Formula & Space group & Functional & Volume [Å³ per atom] & observed \\
\hline
Ho$_{2}$Cu(SO$_{4}$)$_{2}$(TeO$_{3}$)$_{2}$ & P-1 & r2SCAN & 13.2 & volume = 13.33 Å³/atom (298 K, diffraction) \\
Ba$_{2}$HoInSe$_{5}$ & Cmc2$_{1}$ & r2SCAN+rVV10 & 29.6 & - \\
Sn(SCN)F & Pnma & r2SCAN+rVV10 & 19.4 & - \\
Tl2PtCl6 & Fm-3m & r2SCAN+rVV10 & 25.3 & volume = 25.79 Å³/atom (diffraction) \\
Ag2HgGeO4 & Fmm2 & r2SCAN & 15.2 & - \\
Sr$_{2}$HfO$_{4}$ & P4$_{2}$/ncm & r2SCAN & 15.2 & - \\
CaMg$_{2}$Ga$_{2}$N$_{4}$ & Cm & r2SCAN & 12.5 & - \\
NaMnP & P4/nmm & r2SCAN & 18.7 & - \\
MnGeO$_{3}$ (manganese metagermanate) & C2/c & r2SCAN+U & 11.9 & MnGeO3 (Pbca): volume = 12.20 Å³/atom (diffraction) \\
Mg4P6N12Se & I-43m & r2SCAN & 12.6 & - \\
CaGa$_{2}$As$_{2}$O$_{7}$ & R32 & r2SCAN & 15.2 & - \\
K2BeI4 & P21/m & r2SCAN+rVV10 & 37.8 & - \\
V$_{2}$S$_{3}$ (vanadium(III) sulfide) & P-1 & r2SCAN & 17.2 & - \\
In6Se7 & P21/m & r2SCAN+rVV10 & 25.7 & In6Se7 (P21): volume = 25.55 Å³/atom (diffraction) \\
Ba$_{2}$YWO$_{6}$ & C2/m & r2SCAN+U & 14.9 & - \\
LaMn2O5 & Pbam & r2SCAN+U & 12.0 & - \\
SrCa$_{2}$CuF$_{8}$ & P-1 & r2SCAN & 13.9 & - \\
Sr$_{2}$CaO$_{3}$ & Fddd & r2SCAN & 16.0 & - \\
BaZn2(BO3)2 & P212121 & r2SCAN & 12.6 & volume = 12.63 Å³/atom (diffraction) \\
CsMn$_{2}$P$_{2}$ & I4/mmm & r2SCAN & 24.4 & volume = 23.87 Å³/atom (diffraction) \\
K2NiF4-type Sr$_{2}$FeO$_{4}$ & - & r2SCAN & 13.0 & - \\
RbCuO$_{2}$ & Cmcm & r2SCAN & 19.4 & volume = 19.50 Å³/atom (diffraction) \\
Sr4Al6WO16 & I-43m & r2SCAN & 16.0 & volume = 15.48 Å³/atom (diffraction) \\
Mg$_{2}$TeSe & Cm & r2SCAN+rVV10 & 29.5 & - \\